At the r²SCAN level, orthorhombic BaO3Ti shows a V/N of 13.1 Å³ per atom. Experiment gives BaO3Ti (Amm2) a volume of 12.87 Å³/atom (diffraction).
At the PET-OMat-S (machine-learned potential) level, monoclinic CoPd2PtSi4 (Pm, monoclinic) (+1% uniaxial strain along [010]) shows a V/N of 14.3 Å³ per atom.
At the LDA level, Sc2CuS3Se (P-6m2) shows a V/N of 20.1 Å³ per atom.
At the GFN1-xTB (tight binding) level, trigonal ordered W0.5Mo0.5SSe (P3m1, trigonal) shows a V/N of 18.1 Å³ per atom.
According to r²SCAN, monoclinic AlLaSe8Ta2 (C2, monoclinic) has a V/N of 26.4 Å³ per atom.
At the r²SCAN+rVV10 level, cubic antiperovskite Ca3OPb (+1% uniaxial strain along [110]) shows a V/N of 22.8 Å³ per atom. Experimentally, unstrained Ca3OPb (Pm-3m) has a volume of 22.77 Å³/atom (diffraction).
At the GGA-PBEsol level, rhombohedral GaLi2Mn3O8 (R-3m, rhombohedral) (at 16 GPa) shows a V/N of 8.7 Å³ per atom.
At the PBE+D3(BJ) level, trigonal CdCu2O4Sn (P-3m1, trigonal) shows a V/N of 12.9 Å³ per atom.
According to GFN1-xTB (tight binding), trigonal Ge3Si8Sn (P3m1, trigonal) (-2.4% biaxial strain in the (0001) plane) has a V/N of 22.5 Å³ per atom.
At the PBEsol+U level, tetragonal O3SrTi shows a V/N of 12.0 Å³ per atom. In experiments on it, the volume is 11.84 Å³/atom (diffraction).
According to GGA-PBE, tetragonal AgN2Ti2 (P4mm, tetragonal) (at 10 GPa) has a V/N of 14.4 Å³ per atom.
At the GGA-PBE level, tetragonal Pt3W4 (I4mm, tetragonal) shows a V/N of 15.8 Å³ per atom.
According to GFN1-xTB (tight binding), rock-salt AgCl (Fm-3m) (started as P21/m) has a V/N of 21.7 Å³ per atom. In experiments on AgCl (Fm-3m), the volume is 21.33 Å³/atom (diffraction).
According to PET-OMat-S (machine-learned potential), rhombohedral CuSe2Zn (R3m, rhombohedral) (+2% biaxial strain in the (0001) plane) has a V/N of 22.6 Å³ per atom.
At the GGA-PBE level, trigonal C3Nb4Zr2 (P-3m1, trigonal) shows a V/N of 15.1 Å³ per atom.
According to PET-MAD-S 1.6 (machine-learned potential), orthorhombic CHf3N3Zr (Pmm2, orthorhombic) (-2% biaxial strain in the (001) plane) has a V/N of 11.7 Å³ per atom.
At the GGA-PBE level, hexagonal ordered AuCuIn0.5Al0.5 (P-6m2, hexagonal) shows a V/N of 16.2 Å³ per atom.
According to PET-OMat-S (machine-learned potential), hexagonal Au2In (P63/mmc, hexagonal) (at 15 GPa) has a V/N of 17.5 Å³ per atom.
According to PET-MAD-S 1.6 (machine-learned potential), tetragonal GeHfN8Si4 (I-4, tetragonal) (-4.5% biaxial strain in the (001) plane) has a V/N of 10.4 Å³ per atom.
According to r²SCAN+D3(BJ), wurtzite GaN (P63mc) has a V/N of 11.3 Å³ per atom. When it is measured, the volume is 11.52 Å³/atom (diffraction).
At the GGA-PBE level, Co4NiSi10 (C2/m) shows a V/N of 12.9 Å³ per atom.
According to Stillinger-Weber (force field), Si (I-43m) (+2.4% uniaxial strain along [001]) has a V/N of 22.7 Å³ per atom. When unstrained Si (Fd-3m) is measured, the volume is 20.02 Å³/atom (298 K, diffraction).
According to PET-OMAD-S (machine-learned potential), rhombohedral C2N2Ti3V (R3m, rhombohedral) has a V/N of 9.3 Å³ per atom.
According to PET-MAD-S 1.6 (machine-learned potential), tetragonal CHfNTa (P4/mmm, tetragonal) has a V/N of 11.4 Å³ per atom.